Calculated properties

Within r²SCAN, Si2SnGe (Fmm2, orthorhombic) is found to have a cell volume per atom of 25.4 Å³ per atom.
SnBrI3 (P2_1, monoclinic) (1 GPa) was studied in r²SCAN+D3(BJ) (remark: doubtful), where its cell volume per atom equals 40.1 Å³ per atom.
CuZn5 (R32, rhombohedral) was studied in GGA-PBEsol, where its cell volume per atom equals 13.2 Å³ per atom.
KAg2SbSe3S (Cm, monoclinic) was studied in GGA-PBEsol, where its cell volume per atom equals 26.9 Å³ per atom.
Within HSE06+D3(BJ), SNF (P-421c) (at 4 GPa) is found to have a cell volume per atom of 12.5 Å³ per atom.
Within SCAN+rVV10, chalcopyrite InGaP2 is found to have a cell volume per atom of 22.5 Å³ per atom.
Ba2GaO3Br (P4/nmm, tetragonal) was studied in r²SCAN+D3(BJ), where its cell volume per atom equals 18.5 Å³ per atom.
TeO2 (Fdd2) (at 15 GPa) was studied in r²SCAN, where its cell volume per atom equals 12.7 Å³ per atom. Experiment gives TeO2 (P41212) at ambient pressure a volume of 14.66 Å³/atom (diffraction).
Mg2SeTe (R3m, rhombohedral) was studied in GGA-PBEsol, where its cell volume per atom equals 29.6 Å³ per atom.
InAl3B2Sb6 (P3m1, trigonal) was studied in r²SCAN+D4, where its cell volume per atom equals 26.1 Å³ per atom.
Within HSE, silver aluminum selenide (P3m1, trigonal) is found to have a cell volume per atom of 21.4 Å³ per atom. Measurements on AgAlSe2 (I-42d) find a volume of 23.83 Å³/atom (diffraction).
Within r²SCAN-L, Zn3SSe2 (P3m1, trigonal) is found to have a cell volume per atom of 21.9 Å³ per atom.
Within HSE, Mg2ScPd2 (C2/m, monoclinic) (uniaxial [001] strain of +1.6%) is found to have a cell volume per atom of 17.7 Å³ per atom.
In3AlP2As2 (Amm2) (+1% uniaxial strain along [001]) was studied in r²SCAN+D3(BJ), where its cell volume per atom equals 25.3 Å³ per atom.
Within MS2, LiTaRuGe (F-43m, cubic) is found to have a cell volume per atom of 13.9 Å³ per atom.
K2SrTa2O7 (I4/mmm) was studied in r²SCAN+SOC, where its cell volume per atom equals 14.4 Å³ per atom. When it is measured, the volume is 14.42 Å³/atom (diffraction).
PbCd3Se3Te (Pmm2, orthorhombic) ((010) plane strained biaxially by +3%) was studied in MACE-MPA-0+D3(BJ) (machine-learned potential), where its cell volume per atom equals 33.8 Å³ per atom.
chromium aluminum carbide (C2/m, monoclinic) was studied in r²SCAN (remark: doubtful), where its cell volume per atom equals 11.2 Å³ per atom.
Within PET-OMat-S (machine-learned potential), MgZnSSe (P6_3mc, hexagonal) (4 GPa) is found to have a cell volume per atom of 22.0 Å³ per atom.
Within DFT-LDA, ScAlN2 (Cmmm, orthorhombic) is found to have a cell volume per atom of 9.6 Å³ per atom.
Within HSE, ZrIr2Pt (P4/mmm, tetragonal) is found to have a cell volume per atom of 15.5 Å³ per atom.
calcium thioaluminate (I422, tetragonal) was studied in r²SCAN, where its cell volume per atom equals 22.0 Å³ per atom.
Nb6CN5 (P-31m) was studied in DFT-LDA, where its cell volume per atom equals 10.3 Å³ per atom.
MgZn4Se2Te3 (I-4m2, tetragonal) (uniaxial [001] strain of +2.4%) was studied in GGA-PBEsol, where its cell volume per atom equals 26.6 Å³ per atom.